TaWCr₂ (space group Fm-3m, No. 225); PBEsol; electronic density of states near the Fermi level (within about 0.2 eV) 0.592 states/eV per atom; average electron speed at the Fermi level 5.210 10⁵ m/s; Hill-averaged shear modulus GH 109.5 GPa; E_VRH 289.5 GPa; stiffness matrix element C11 484.6 GPa; stiffness matrix element C12 165.0 GPa
ZnAl₄As₄S (space group R3m, No. 160); HSE06; calculated bandgap energy 2.14 eV
AsTe (space group I4/mmm, No. 139); HSE06; mean atomic volume 26.9 Å^3/atom
HfZr₂Pt₃Sn₃ (space group Amm2, No. 38); LDA; electronic density of states near the Fermi level (within about 0.2 eV) 0.548 states/eV per atom
chalcopyrite AgGaTe₂; HSE06; calculated bandgap energy 1.19 eV [expt.: band gap 1.32 eV (chalcopyrite, 298 K, direct)]
CdAs₂ (space group I4₁22, No. 98), (001) plane strained biaxially by -1%; LDA; strain energy 0.975 meV/atom; direction-averaged in-plane stress σip (positive for tension) -0.652 GPa
Cs₂Cd₂SnTe₄ (space group C2/m, No. 12); PET-OMAD-S (machine-learned potential); formation enthalpy -0.65 eV atom⁻¹
HgPb₂Sn₂Te₅ (space group Imm2, No. 44); v2-sregTM; electronic density of states near the Fermi level (within about 0.2 eV) 0.249 states/eV per atom
Ti2N2Se (space group P-3m1), on the lattice of Zr2N2Se; PBEsol; calculated bandgap energy 0.00 eV
Li₂Ca₂BrCl₅ (space group P1, No. 1); SevenNet-0 (machine-learned potential); mean atomic volume 25.1 Å^3/atom
ThSe₂Cl₂ (space group C2/m, No. 12), (001) plane strained biaxially by +3%; rVV10; strain energy 10.20 meV/atom; direction-averaged in-plane stress σip (positive for tension) 1.797 GPa
YAgO2 (space group P63/mmc); HSE06; calculated minimum direct band gap 4.375 eV
ZrPd₂In (space group P6₃/mmc, No. 194); GAM; electronic density of states near the Fermi level (within about 0.2 eV) 0.748 states/eV per atom
BeS (space group P-3m1, No. 164); HSE03; calculated minimum direct band gap 5.531 eV
NaLiHg₂I₆ (space group Cm, No. 8); HSE06; calculated minimum direct band gap 2.381 eV
orthorhombic NiSi (space group Pnma, No. 62); PBEsol (remark: without LO-TO splitting); highest phonon wavenumber at q = 0 (without LO–TO splitting) 413 cm⁻¹ [expt.: NiSi (Pnma): highest zone-centre phonon 398 cm⁻¹ (film, Raman scattering at room temperature)]
SrAl₂PtPb (space group I4mm, No. 107); r2SCAN (remark: without LO-TO splitting); highest phonon wavenumber at q = 0 (without LO–TO splitting) 299 cm⁻¹
TlScF6 (space group R-3), +1.2% uniaxial strain along [0001]; TM; strain energy 0.229 meV/atom; uniaxial tensile stress (negative in compression) 0.471 GPa
Y₂Mn₂CoNiGe₄ (space group C222, No. 21); HSE06 (remark: doubtful: the cell isn't fully relaxed); net spin moment 1.04 μB/atom
MgCu₂Zn (space group P4/mmm, No. 123); r2SCAN (remark: doubtful); average electron speed at the Fermi level 12.15 10⁵ m/s
CaCu2C2 (space group Fddd), on the lattice of CaRu2C2; PBEsol; e-ph coupling constant 1.008; electron mean free path at 300 K 2.154 nm
Zn₃GeAl (space group P6₃mc, No. 186); LDA; calculated bandgap energy 0.00 eV
Ta₃Nb₄ (space group I4/mmm, No. 139), -2.4% biaxial strain in (001), no Poisson relaxation; r2SCAN+SOC; calculated bandgap energy 0.00 eV
TiVMoIr (space group F-43m); r2SCAN; electronic density of states near the Fermi level (within about 0.2 eV) 0.313 states/eV per atom; average electron speed at the Fermi level 3.532 10⁵ m/s; Drude plasma energy ħω_p averaged over directions 2.857 eV; directionally averaged resistivity–mean free path product 27.97 10⁻¹⁶ Ω m²